Computed values

Crystal; Space group; System; Method; Remark; Result; experimental value
Ta4Rh3Au; I4/mmm; -; SCAN; doubtful: it includes the strain energy of another functional's geometry; heat of formation -0.45 eV per atom; -
tetragonal Ba2VO4; I4/mmm; (100) biaxial strain, ε = +1%; MACE-MPA-0 (machine-learned potential); -; "energy difference ΔE with respect to the unstrained lattice 1.457 meV per atom; average of the two in-plane principal stresses (tension taken as positive) 1.466 GPa"; -
hexagonal ZrNiAs; P6_3/mmc; -; r2SCAN; -; V/N 16.0 Å³ per atom; -
monoclinic YNbS4; P2/c; -; PET-MAD-S 1.6 (machine-learned potential); -; V/N 21.8 Å³ per atom; -
NiAs-type AlP; P6_3/mmc; 2 GPa; HSE12s; -; calculated band gap 0.00 eV; AlP (zincblende, F-43m) at ambient pressure: band gap = 2.4 eV (indirect)
beta-LiAl; Fd-3m; (110) biaxial strain, ε = +2.25%; r2SCAN+D3(BJ)-ATM; -; V/N 16.3 Å³ per atom; -
AuNi2In; I-4m2; -; PET-OMat-S (machine-learned potential); -; "polycrystalline shear modulus in the Voigt-Reuss-Hill approximation 27.54 GPa; Young's modulus E in the Hill approximation 77.44 GPa; elastic stiffness constant C11 156.7 GPa; elastic stiffness constant C12 141.6 GPa; elastic stiffness constant C13 116.6 GPa; elastic stiffness constant C33 171.8 GPa"; -
tetragonal WRh3; I4/mmm; 5 GPa; WC; -; "density of states N(E) averaged over approximately E_F ± 0.2 eV 1.032 states/eV per atom; ⟨v_F⟩ 3.302 10⁵ m/s"; -
Ti4CN2; I4/mmm; -; PET-OMat-S (machine-learned potential); -; minimum optical phonon frequency ω_min at the Γ point (imaginary modes negative) 226.1 cm-1; -
tetragonal Rb2HfIBr5; I4mm; shear strain of +0.75% between the [110] and [001] directions; r2SCAN0; -; calculated band gap 4.73 eV; -
In4GaAs3Sb2; R3m; +1.5% biaxial strain in the (11-20) plane, other dimensions held; PET-OMAD-S (machine-learned potential); -; "energy difference ΔE with respect to the unstrained lattice 4.617 meV per atom; average of the two in-plane principal stresses (tension taken as positive) 1.626 GPa"; -
tetragonal CsLiMnTe2; I-4m2; (001) biaxial strain, ε = +1.6%; SevenNet-0 (machine-learned potential); not the ground state; V/N 34.4 Å³ per atom; -
nine-layer rhombohedral BaRuO3; -; shear strain of +3.6% between the [1-100] and [11-20] directions; PBEsol; without LO-TO splitting; highest Γ-point phonon frequency 700 cm-1; unstrained BaRuO3 (9-layer polytype, R-3m): highest zone-centre phonon = 625 cm⁻¹ (single crystal, 300 K, Raman scattering)
Os4Al3Si; P4/mmm; -; HSE06; without LO-TO splitting; highest Γ-point phonon frequency 385 cm-1; -
tetragonal ScHfAuZn; P4mm; -; AM05; -; V/N 18.2 Å³ per atom; -
Heusler TaNi2Al; -; +1% biaxial strain in (001), no Poisson relaxation; PET-MAD-S 1.6 (machine-learned potential); -; "energy difference ΔE with respect to the unstrained lattice 2.689 meV per atom; average of the two in-plane principal stresses (tension taken as positive) 3.275 GPa"; -
hexagonal SiC; P-6m2; -; PET-OMAD-S (machine-learned potential); -; ΔE relative to P63mc 1297 meV per atom; -
orthorhombic MoPd; Pmma; -; PBEsol; -; "density of states N(E) averaged over approximately E_F ± 0.2 eV 0.811 states/eV per atom; ⟨v_F⟩ 3.666 10⁵ m/s; polycrystalline shear modulus in the Voigt-Reuss-Hill approximation 111.8 GPa; Young's modulus E in the Hill approximation 293.3 GPa; isotropic Poisson ratio (VRH) 0.311; longitudinal sound velocity v_l (polycrystalline) 5.974 km/s"; -
cubic LuNi4Ge; F-43m; -; r2SCAN; -; "density of states N(E) averaged over approximately E_F ± 0.2 eV 0.786 states/eV per atom; orientationally averaged unscreened plasma frequency 3.253 eV; ρ_0λ averaged over transport directions 14.31 10⁻¹⁶ Ω m²"; -
triclinic AuAlSeS; P-1; -; rMS-RPBEl; -; V/N 20.8 Å³ per atom; -
monoclinic LaBi2Sb; C2/m; -; SOGGA11; -; V/N 30.0 Å³ per atom; -
K3Pr2YS6; C2/m; -; PET-OMat-S (machine-learned potential); -; "polycrystalline shear modulus in the Voigt-Reuss-Hill approximation 25.17 GPa; Young's modulus E in the Hill approximation 62.29 GPa; max. Γ phonon freq. (computed cell) 253.9 cm-1; ΔE_mix vs. R-3m KPrS2 and R-3m KYS2 4.231 meV per atom; isotropic Poisson ratio (VRH) 0.238; longitudinal sound velocity v_l (polycrystalline) 4.653 km/s"; -
tetragonal AgBiOSe; P4/nmm; (110) biaxial strain, ε = -3%; PBEsol; -; V/N 17.8 Å³ per atom; -
monoclinic Sn2TaNbO7; Cm; -; SOGGA11; -; "mean electronic dielectric constant ε_∞ 6.358; mean long-wavelength refractive index 2.522"; -